DFT results

r2SCAN+rVV10 predicts that Sr2FeNbO6 in P21/c (remark: not the ground state) has a V/N of 12.4 Å³ per atom.
GGA-PBEsol predicts that ZnAlGaSe$_{2}$S$_{2}$ in P222 has a V/N of 21.7 Å³ per atom.
PET-MAD-S 1.6 (machine-learned potential) gives Zr$_{8}$Cu in I4/mmm (remark: doubtful: it relaxed to a cell whose proportions differ from the given one's by over 8%) a V/N of 21.7 Å³ per atom.
r²SCAN gives TiVRuSn in F-43m a V/N of 15.9 Å³ per atom.
DFT-LDA predicts that CaSb$_{2}$F$_{12}$ in P$\bar{1}$ has a V/N of 13.2 Å³ per atom.
r²SCAN predicts that CrPd$_{2}$Au$_{6}$ in C2/m (remark: not the ground state) has a V/N of 16.7 Å³ per atom.
EAM (force field) gives MoPd5Cu2 in Fmmm a V/N of 14.6 Å³ per atom.
r²SCAN predicts that Cr6N2AsP in I-42m (remark: doubtful) has a V/N of 11.0 Å³ per atom.
HSE predicts that ordered Mg$_{0.5}$Cd$_{0.5}$TiN$_{2}$ in Pc has a V/N of 13.1 Å³ per atom.
In experiments on SiS2 (I-42d), the volume is 21.34 Å³/atom (diffraction). r2SCAN+D3(BJ) gives CdI2-type SiS$_{2}$ a V/N of 18.1 Å³ per atom.
GGA-PBEsol gives ordered CoSi$_{0.25}$Ge$_{0.75}$ in Cm a V/N of 12.4 Å³ per atom.
r²SCAN predicts that HfTaNiSi$_{2}$ in C2/m has a V/N of 14.7 Å³ per atom.